First-principles data

ordered Ga0.75Al0.25N (R3m, rhombohedral)
functional: r²SCAN+rVV10
V/N: 11 Å³ per atom

SiC (Pmm2)
functional: DFT (PBEsol)
remark: without LO-TO splitting
highest optical phonon frequency at Γ: 877 cm-1
expt.: SiC (3C (zinc blende), F-43m): highest zone-centre phonon = 797.5 cm⁻¹ (292 K, FTIR reflectance)

Au2Ga2Te3Se (C2)
functional: vdW-DF3-opt2
V/N: 29 Å³ per atom

intermetallic IrIn2 (C2/m, monoclinic), biaxial ε_∥ = +1.5%, (001) plane
functional: r2SCAN meta-GGA
density of states within about 0.2 eV of the Fermi energy: 0.442 states/eV per atom
E_strain: 3.272 meV per atom
⟨σ_∥⟩ (tension positive): 1.582 GPa

beta-Al2TiO5 (Cmcm)
functional: rigid-ion Morse (force field)
remark: doubtful: it relaxed to a cell whose proportions differ from the given one's by over 8%
V/N: 10 Å³ per atom

CuTiP2 (copper titanium phosphide) (P4/nmm, tetragonal)
functional: MS2
V/N: 14 Å³ per atom

LaZnSi (lanthanum zinc silicide) (I41md, tetragonal)
functional: DFT-LDA
remark: doubtful: it includes the strain energy of another functional's geometry
formation enthalpy: -0.6 eV atom⁻¹

KNbO3 (potassium niobate) (R-3, rhombohedral)
functional: optB88-vdW
calculated band gap: 3.9 eV

InTaO4 (I41/a), on the lattice of BiTaO4
functional: DFT (PBEsol)
calculated lowest direct bandgap: 2.312 eV

Ba2CsO6At (R-3, rhombohedral)
functional: BEEF-vdW
average electron effective mass: 0.80 mₑ

Ni7Ge (nickel germanide) (Fm-3m, cubic), biaxial ε_∥ = +3.6%, (001) plane
functional: DFT (PBEsol)
V/N: 11 Å³ per atom

PtCuAgSb (platinum copper silver antimonide) (F-43m, cubic)
functional: RPA@r²SCAN
formation enthalpy: 0.0 eV atom⁻¹

Fr2NbSeCl5 (I4mm), -1.5% uniaxial strain along [001]
functional: r²SCANh
calculated lowest direct bandgap: 2.675 eV

Nb3C2 (niobium carbide) (P4/mbm, tetragonal)
functional: HSE06 hybrid DFT
remark: without LO-TO splitting
highest optical phonon frequency at Γ: 559 cm-1

Li2TlI3 (lithium thallium iodide) (P-4m2, tetragonal)
functional: r2SCAN meta-GGA
remark: without LO-TO splitting
highest optical phonon frequency at Γ: 351 cm-1

ordered Al1.5In0.5S3 (Cm, monoclinic), biaxial ε_∥ = +2%, (001) plane
functional: DFT (PBEsol)
V/N: 26 Å³ per atom